{"formula": "In₂SiGeO₇", "sg": "Cm, No. 8", "xc": "PBE", "remark": "doubtful: it includes the strain energy of another functional's geometry", "heat of formation [eV per atom]": -1.87}
{"formula": "Cs₄Au₆S₅", "sg": "P31m, No. 157", "xc": "r²SCAN", "lattice parameter along the a axis [Å]": 10.39, "lattice parameter c [Å]": 5.366, "measured": "a = 10.243 Å (single crystal, single-crystal X-ray diffraction)"}
{"formula": "VMoN2", "sg": "P-3m1", "case": "neutral H interstitial, 36-atom cell", "xc": "PBEsol", "DOS within ~0.4 eV of E_F [states/eV per atom]": 0.453}
{"formula": "CoPd", "sg": "R3̄m, No. 166", "xc": "EAM (force field)", "volume [Å³ per atom]": 13.2}
{"formula": "Sc₃GaAl₂N₆", "sg": "P1, No. 1", "case": "Al-site Hg (site 1 of 2), 1/4 substitution", "xc": "r2SCAN0", "calculated largest energy gap near the Fermi level [eV]": 1.764, "calculated energy gap between occupied and unoccupied states [eV]": 0.000}
{"formula": "Bi₃Fe₃S₈", "sg": "R3̄m, No. 166", "xc": "PBE", "heat of formation [eV per atom]": -0.19}
{"formula": "GaTe", "case": "ultrathin sheet", "xc": "PBE+D3(BJ)", "CBM depth below vacuum [eV]": 3.77}
{"formula": "ZrGe₂(001) surface", "sg": "Cmcm, No. 63", "case": "t_film = 9.4 Å", "xc": "MS2", "remark": "doubtful", "DOS within ~0.2 eV of E_F [states/eV per atom]": 0.342}
{"formula": "Ga₂CO", "sg": "P3m1, No. 156", "case": "neutral C-site vacancy, periodic cell with 36 atoms", "xc": "PBE", "mean outward displacement of first-shell atoms from the defect site [Å]": 0.147, "maximum host-atom displacement Δr_max [Å]": 0.436}
{"formula": "ReSTe(110) surface", "sg": "F4̄3m, No. 216", "case": "t_film = 8.8 Å", "xc": "HSE06", "remark": "doubtful: the k-mesh, or the interpolation on it, may be too coarse", "work function Φ [eV]": 4.93}
{"formula": "CaFeOS", "sg": "P6₃mc, No. 186", "case": "neutral Fe-site vacancy, periodic cell with 32 atoms", "xc": "HSE06", "remark": "not the ground state", "net spin magnetisation per cell [Bohr magnetons]": 30, "highest spin magnetic moment among all atomic sites [Bohr magnetons]": 3.549}
{"formula": "MgCdZnO₃(112̄0) surface", "sg": "P3m1, No. 156", "case": "t_film = 8.4 Å", "xc": "HSE06@PBE", "CBM depth below vacuum [eV]": 4.23}